WC run on iron nickel telluride FeNi₂Te₄ (C2/m) finished: calculated band gap = 0.00 eV
HSE06 hybrid DFT run on strontium ruthenium silver silicide Sr₂RuAgSi₂ (P-4m2) finished: calculated band gap = 0.00 eV
N12-SX run on Ru2Ge3 (P-4c2), +3% biaxial strain in the (001) plane finished: calculated band gap = 0.74 eV [measured: unstrained Ru2Ge3 (high-temperature, P-4c2): band gap = 0.34 eV (thermal gap)]
rVV10 run on magnesium tin telluride Mg₄SnTe₅ (Immm) finished: calculated band gap = 0.00 eV
HSE06 hybrid DFT run on scheelite-type ScVO4 (I41/a) finished: calculated band gap = 3.98 eV [measured: ScVO4 (I41/amd): optical gap = 3.49 eV (77 K, lowest band of the luminescence excitation spectrum)]
HSE06 hybrid DFT run on intermetallic CaZr₂Pt₂ (I4/mmm) finished: calculated band gap = 0.00 eV
HSE06 hybrid DFT run on MnCdZnO3 (P-3m1), on the lattice of MgCdZnO3 (remark: doubtful) finished: calculated band gap = 0.87 eV
r2SCAN meta-GGA run on Ga₃BAs₂Sb₂ (Pmm2) finished: calculated band gap = 0.00 eV
evGW0@r²SCAN run on H₂AlCl₅ (P1) finished: calculated band gap = 9.20 eV
HSE06 hybrid DFT run on yttrium indium aluminum nitride Y₂In₂AlN₅ (R-3m), sheared by +1.5% between the [0001] and [11-20] axes finished: calculated band gap = 2.45 eV
HSE06 hybrid DFT run on As₂S₂Te (R3m), using the Sb₂S₂Te cell parameters finished: calculated band gap = 0.79 eV
DFT (PBEsol) run on TeN₂ (Fd-3m) finished: calculated band gap = 0.00 eV
HSE06 hybrid DFT run on YInV2O8 (I-4) finished: calculated band gap = 3.58 eV
HSE06 hybrid DFT run on ordered Zn₀.₅Hg₀.₅Se (P3m1) finished: calculated band gap = 0.61 eV
DFT (PBEsol) run on cerium zirconium palladium antimonide CeZrPd₂Sb₂ (P-3m1) (remark: not the ground state) finished: calculated band gap = 0.00 eV
HSE06 hybrid DFT run on ZrPtCu2 (P4/mmm) finished: calculated band gap = 0.00 eV
BLYP run on Fe4Ga3 (I4/mmm) finished: calculated band gap = 0.00 eV
GW (G₀W₀@HSE06) run on ZrAs₂O₆F₂ (P-3m1), under 2 GPa finished: calculated band gap = 7.24 eV
WC run on C15 NbCr₂, uniaxial strain ∥ [110]: -1.2% finished: calculated band gap = 0.00 eV
LAK run on intermetallic YScCu (I4mm) finished: calculated band gap = 0.00 eV
revTPSS run on intermetallic SrLa₃Zn₂ (P4/mmm) finished: calculated band gap = 0.00 eV
HSE06 hybrid DFT run on intermetallic TaPd₂Ni (P4/mmm), (001) biaxial strain, ε = -2.4% finished: calculated band gap = 0.00 eV
HSE06 hybrid DFT run on Ba₂MgS₂I₂ (I4/mmm) finished: calculated band gap = 3.22 eV
mBEEF run on gold aluminum sulfide AuAlS₂ (I-42d) finished: calculated band gap = 1.38 eV
SCAN run on intermetallic ZrNb₅ (Cmmm) finished: calculated band gap = 0.00 eV
r2SCAN meta-GGA run on Pb2Si3 (R-3m) finished: calculated band gap = 0.00 eV
HSE06 hybrid DFT run on ordered Ga₀.₂Al₀.₈As₀.₈Sb₀.₂ (Imm2) finished: calculated band gap = 1.76 eV
HSEsol run on potassium lanthanum niobium oxide KLa₂NbO₆ (C2/m), (001) biaxial strain, ε = -2% finished: calculated band gap = 5.18 eV
evGW0@r²SCAN run on Na₂CdOTe (P4/mmm) finished: calculated band gap = 0.53 eV
HSE06 hybrid DFT run on lithium calcium gallium nitride LiCa₄Ga₃N₆ (Im-3m) finished: calculated band gap = 1.58 eV
HSE06 hybrid DFT run on lanthanum scandium fluoride LaScF₆ (Fm-3m) finished: calculated band gap = 9.31 eV
PBEsol+DMFT run on L12 Fe₃Ga, (001) biaxial strain, ε = +2% finished: calculated band gap = 0.00 eV